When tetragonal Ga4BAs5 in No. 119 (+1% [100] uniaxial strain) is calculated with LMBJ, the computed band gap is 1.04 eV.
When cubic Ca2Ge is calculated with LDA, the computed band gap is 0.55 eV.
We ran WC on monoclinic InAl3Ga2N6 in No. 8 and found that its computed band gap is 2.41 eV.
When orthorhombic CdHfO3 in No. 63 is calculated with HSE06, the computed band gap is 4.18 eV.
We ran PBEsol on FePt4 in I4/m and found that its computed band gap is 0.00 eV.
We ran HSE06+D3 on monoclinic PS in No. 15 (P = 3 GPa) and found that its computed band gap is 2.52 eV.
When MgZn3S4 in P-4m2 (on the lattice of MgCd3S4) is calculated with PBE0, the computed band gap is 3.37 eV. As measured, Zn0.75Mg0.25S (alloy, P63mc) has a band gap of 3.95 eV (film, 300 K, optical transmission).
We ran HSE06 on Al2PBi in Pmc21 and found that its computed band gap is 0.94 eV.
We ran MS-B86bl on tetragonal CoSb2 in No. 140 and found that its computed band gap is 0.00 eV. In the lab, CoSb2 (P21/c) shows a band gap of 0.17 eV (thermal gap).
We ran HSE06 on orthorhombic ordered W0.5Mo0.5Pt in No. 47 (constrained to the WMoRh2 lattice) and found that its computed band gap is 0.00 eV.
When orthorhombic ordered Mg0.8Hg0.2Se0.4Te0.6 in No. 44 (constrained to the Mg4MnSe2Te3 lattice) is calculated with HSE06, the computed band gap is 1.99 eV.
We ran rMS-RPBEl on HfNb3PtIn in P1 and found that its computed band gap is 0.00 eV.
When monoclinic KAgZnS2 in No. 13 is calculated with LDA, the computed band gap is 1.55 eV.
We ran HSE06 on GaInSSe in R3m and found that its computed band gap is 0.00 eV.
When rhombohedral NiF3 in No. 167 is calculated with optPBE-vdW, the computed band gap is 0.00 eV.
We ran HSE06 on 2H-CuAlO2 in No. 194 (biaxially strained by -2% in the (11-20) plane) and found that its computed band gap is 3.73 eV.
When trigonal TiSi3C4 in No. 156 (+0.8% [1-100] uniaxial strain) is calculated with M08-HX, the computed band gap is 3.76 eV.
We ran revTPSS on rhombohedral Mg4Rh3Ir in No. 166 and found that its computed band gap is 0.00 eV.
When triclinic AgCuGa2SeSTe2 in No. 1 is calculated with HISS, the computed band gap is 1.79 eV.
We ran DD-RSH-CAM on Ag2CdGeS4 in I-4 and found that its computed band gap is 2.47 eV. Experimentally, Ag2CdGeS4 (Pna21) has a band gap of 2.32 eV (UV/vis/NIR diffuse reflectance).
We ran r2SCAN on tetragonal ZrOSe in No. 129 (constrained to the ZrOS lattice) and found that its computed band gap is 0.66 eV.
When hexagonal CaS in No. 194 (uniaxial [11-20] strain of +1%, laterally clamped) is calculated with PBEsol, the computed band gap is 2.38 eV. In experiments on unstrained CaS (NaCl type, Fm-3m), the band gap is 4.43 eV (single crystal, 2 K, indirect, X conduction band to Γ valence band).
We ran HSE06 on rhombohedral MgSiO3 in No. 161 and found that its computed band gap is 7.50 eV. Measurements on MgSiO3 (enstatite, Pbca) find a band gap of 8.8 eV (300 K, normal-incidence specular reflectance).
When monoclinic Co2NiSn3 in No. 12 (constrained to the Co2NiAl3 lattice) is calculated with HSE06, the computed band gap is 0.00 eV.
We ran HSEsol on monoclinic MnCu2SnTe3Se in No. 8 (remark: doubtful) and found that its computed band gap is 0.59 eV.
We ran HSE06 on rhombohedral Ga2Al2PN3 in No. 160 and found that its computed band gap is 0.00 eV.
We ran PBEsol on rhombohedral ordered Hg0.5Cd0.5S0.5Se0.5 in No. 160 and found that its computed band gap is 0.00 eV.
We ran PBEsol on cubic Na2LiSb in No. 216 and found that its computed band gap is 0.74 eV.
We ran HSE06 on cubic YPdAg4 in No. 216 (constrained to the CaPdAg4 lattice) and found that its computed band gap is 0.00 eV.
We ran r2SCAN on Al3InAs4 in P-43m (at 3 GPa) and found that its computed band gap is 1.87 eV.
When tetragonal ScCuMnGe2 in No. 119 (constrained to the YCuMnGe2 lattice) is calculated with HSE06, the computed band gap is 0.00 eV.
We ran PBEsol+D3 on rhombohedral Lu2AsBi in No. 166 ((0001) biaxial strain, ε_∥ = +2.4%, ε_⊥ = 0) and found that its computed band gap is 0.00 eV.